Simulation summary

Calculations on cubic PtZrGe (F-43m, cubic) with PW91 yield a single-crystal elastic constant C44 of 72.05 GPa, a VRH Poisson's ratio of 0.321, a polycrystalline longitudinal elastic wave velocity vl of 4.730 km/s, a transverse sound velocity vt of the polycrystalline aggregate of 2.429 km/s and a Debye temperature derived from elastic moduli of 298.3 K.

With PET-OMAD-S (machine-learned potential), we obtain for cadmium telluride (remark: without LO-TO splitting) a highest phonon wavenumber at q = 0 (without LO–TO splitting) of 143 cm-1. As measured, CdTe (F-43m) has a highest zone-centre phonon of 141 cm⁻¹ (Raman scattering).

Calculations on anatase (titania) ([110] axis strained uniaxially by +2%) with PBE yield a volume of 11.8 Å³ per atom. Experimentally, unstrained TiO2 (I41/amd) has a volume of 11.37 Å³/atom (298 K, diffraction).

Calculations on rhombohedral Hg3Cd5S4Se4 (R3m, rhombohedral) with PBE yield a volume of 28.3 Å³ per atom.

Calculations on NaLiB2Br8 (Amm2) with PBE (remark: doubtful: it includes the strain energy of another functional's geometry) yield an enthalpy of formation of -1.12 eV atom⁻¹.

Calculations on sigma-nickel diphosphate with PBE+U (remark: not the ground state) yield a largest atomic spin magnetic moment of 1.750 μ_B.

With PW91, we obtain for trigonal VSiC2 (P3m1, trigonal) (using the MoSiC2 cell parameters) an electronic DOS in a window of about ±0.2 eV centered on the Fermi energy of 0.547 states/eV per atom.

Calculations on Ag11CuSn4 (Amm2) (+0.8% biaxial strain in the (001) plane) with PBEsol yield an electronic DOS in a window of about ±0.4 eV centered on the Fermi energy of 0.262 states/eV per atom, a strain energy of 0.855 meV/atom and an average of the two in-plane principal stresses (tension taken as positive) of 0.783 GPa.